[DFT (PBEsol)] YInN2 in P4/mmm: compression modulus = 166 GPa
[MACE-MPA-0 (machine-learned potential)] Sr2ZrSnO6 in Amm2: compression modulus = 134 GPa
[SevenNet-0 (machine-learned potential)] CuZn2CdO4 in Pm: compression modulus = 117 GPa
[PET-MAD-S 1.6 (machine-learned potential)] TiSi in Fm-3m: compression modulus = 121 GPa
[WC] B1 CdS: compression modulus = 90 GPa [observed: CdS (P63mc): bulk modulus 62 GPa]
[DFT (PBE)] Cs2RbGe3I9 in P-3m1: compression modulus = 18 GPa
[DFT (PBEsol)] Ag2Te in Cmce: compression modulus = 68 GPa [observed: Ag2Te (monoclinic beta-Ag2Te, P21/c): bulk modulus 66.48 GPa (powder, 300 K, high-pressure XRD)]
[AM05] rocksalt ZrN in Fm-3m: compression modulus = 270 GPa [observed: bulk modulus 248 GPa]
[r2SCAN meta-GGA] TiMo in Cmmm: compression modulus = 184 GPa
[PET-OMat-S (machine-learned potential)] Ge3C in P3m1: compression modulus = 81 GPa
[DFT-LDA] HgAg3 in Pm-3m: compression modulus = 128 GPa
[DFT (PBEsol)] Zn4GeSiO8 in P3m1: compression modulus = 134 GPa
[MEAM (force field)] body-centered cubic Ti (remark: doubtful: the cell is unstable against strain in DFT): compression modulus = 114 GPa [observed: bulk modulus 89.6 GPa (β, adiabatic, just above the α-β transformation temperature)]
[DFT (PBEsol)] Na4BaS2Cl2 in P4/mmm: compression modulus = 23 GPa
[PET-OMat-S (machine-learned potential)] Zr6BSnSi in P-62m: compression modulus = 117 GPa
[PET-MAD-S 1.6 (machine-learned potential)] Nb4AsP3 in P1: compression modulus = 166 GPa